Fe3NiS6 (R-3); DFT (PBEsol); average volume per atom: 14.1 Å3/atom
rhombohedral CaPtAl₄Ge₂ (#166); DFT (PBEsol); average volume per atom: 19.6 Å3/atom
CsFe2Bi2 (I4/mmm); r2SCAN meta-GGA; average volume per atom: 26.9 Å3/atom
triclinic C₁₀H₁₂O₈ (#2), at p = 1.5 GPa; rVV10; average volume per atom: 8.7 Å3/atom; vs observed: C10H12O8 (P-1) at ambient pressure: volume = 9.75 Å³/atom (110 K, diffraction)
rock-salt GeSe (Fm-3m); SCAN; ΔE_f: -0.18 eV/atom; vs observed: GeSe (Pnma): formation enthalpy = -50.3 kJ/mol (298.15 K, fluorine combustion calorimetry)
tetragonal La₂W (#139); PET-MAD-S 1.6 (machine-learned potential); average volume per atom: 27.9 Å3/atom
tetragonal CuGaSe₂ (#84); r2SCAN meta-GGA; E_onset (α = 10 μm⁻¹): 2.749 eV; reflectance R at λ = 589 nm: 20.78 %; real refractive index (589 nm): 2.675; imaginary part of the refractive index at 589 nm: 0.000; real refractive index (193 nm): 2.271; imaginary part of the refractive index at 193 nm: 1.755; vs observed: CuGaSe2 (I-42d): refractive index = 2.97 (single crystal, at 810 nm, at 1.53 eV)
monoclinic VTaS₄ (#13); r2SCAN meta-GGA (remark: without LO-TO splitting); maximum zone-center phonon frequency (no LO-TO splitting): 428 cm-1